| compound | symmetry | case | observed | method | volume [Å³/atom] |
|---|---|---|---|---|---|
| Ge2SSe | P21/m | +3.6% biaxial strain in the (001) plane | - | LDA | 21.5 |
| rock-salt LaTe | Fm-3m | - | volume = 32.91 Å³/atom (diffraction) | MACE-MPA-0 (machine-learned potential) | 34.1 |
| ordered Cd<sub>0.75</sub>Hg<sub>0.25</sub>Te | Pm | uniaxial strain ∥ [010]: -1.5% | - | PBE | 35.9 |
| Co<sub>3</sub>Ni<sub>2</sub>Si<sub>10</sub> | C2/m | uniaxial strain ∥ [100]: -1% | - | GFN1-xTB (tight binding) | 14.0 |
| Sc<sub>4</sub>Te<sub>2</sub>Se | R-3m | under biaxial strain of -2% in the (0001) plane | - | PET-OMAD-S (machine-learned potential) | 22.9 |
| Al<sub>5</sub>InAs<sub>3</sub>P<sub>3</sub> | P1 | uniaxial strain ∥ [100]: +2.4% | - | PBEsol | 22.6 |
| hexagonal NiSe | P63/mmc | -2% biaxial strain in the (11-20) plane | unstrained NiSe (P63/mmc): volume = 15.55 Å³/atom (diffraction) | vdW-DF-cx | 15.2 |
| TiSiO<sub>4</sub> | P2<sub>1</sub> | - | - | MACE-MPA-0 (machine-learned potential) | 18.0 |
| SrCaZr<sub>2</sub>O<sub>6</sub> | Imm2 | - | - | rigid-ion Morse (force field) | 13.6 |
| NbSi<sub>5</sub>C<sub>3</sub>Ge<sub>3</sub> | P3m1 | under biaxial strain of +2.4% in the (0001) plane | - | PBE | 16.5 |
| ordered In<sub>0.4</sub>Al<sub>0.6</sub>As | R3m | under biaxial strain of +1% in the (0001) plane | - | GFN1-xTB (tight binding) | 23.9 |
| ordered In<sub>0.2</sub>Al<sub>0.8</sub>Sb | R3m | - | - | r2SCAN+rVV10 | 30.3 |
| GeSc<sub>2</sub>SeTe<sub>3</sub> | Imm2 | - | - | PBEsol | 26.7 |
| ordered Sn<sub>0.25</sub>Si<sub>0.75</sub>O<sub>2</sub> | P3 | - | - | r²SCAN | 17.5 |
| TiNbSi<sub>2</sub> | Pmm2 | - | - | PBE | 15.4 |
| WMo3 | P2/m | -3% biaxial strain in the (001) plane | - | PET-MAD-S 1.6 (machine-learned potential) | 15.3 |
| NiPd | R-3m | - | - | PBE | 13.3 |
| LiZnP | F-43m | - | volume = 16.08 Å³/atom (diffraction) | r2SCAN+D3(BJ) | 15.1 |
| MnP-type CrP | - | - | volume = 12.47 Å³/atom (diffraction) | PBEsol | 11.7 |
| Ti | Im-3m | - | volume = 17.68 Å³/atom (298 K, diffraction) | LDA | 15.9 |
| InGa6AlN8 | Pm | -0.5% biaxial strain in the (010) plane | - | GFN1-xTB (tight binding) | 13.3 |
| Sn<sub>2</sub>LaTaO<sub>6</sub> | C2/m | - | - | MACE-MPA-0+D3(BJ) (machine-learned potential) | 15.5 |
| AsTe | Fm-3m | under biaxial strain of +1% in the (001) plane | - | PBEsol | 25.4 |
| YGe<sub>2</sub>NbO<sub>8</sub> | I-4 | uniaxial strain ∥ [100]: +1% | - | SevenNet-l3i5 (machine-learned potential) | 11.0 |
| LiNbSO | Pmm2 | uniaxial strain ∥ [100]: -1.6% | - | MACE-MPA-0 (machine-learned potential) | 15.8 |
| ordered Mg<sub>0.75</sub>Zn<sub>0.25</sub>O | P4/mmm | - | - | PBE+D3 | 9.5 |
| LiLaMo2O8 | I-4 | - | - | PBEsol | 13.1 |
| ordered Ge<sub>0.25</sub>Si<sub>0.75</sub>O<sub>2</sub> | C2 | - | - | rigid-ion Morse (force field) | 14.5 |
| AuGa<sub>3</sub> | Pm-3n | - | - | r2SCAN+SOC | 17.5 |
| ideal β-cristobalite GeO<sub>2</sub> | - | - | GeO2 (P42/mnm): volume = 9.21 Å³/atom (diffraction) | r²SCAN | 20.8 |
| Ta<sub>2</sub>O<sub>5</sub> | Pmm2 | external pressure of 20 GPa | Ta2O5 (Pmmm) at ambient pressure: volume = 12.73 Å³/atom (diffraction) | LDA | 11.2 |
| ferroelectric LiTaO3 | R3c | - | volume = 10.56 Å³/atom (diffraction) | PET-MAD-S 1.6 (machine-learned potential) | 10.5 |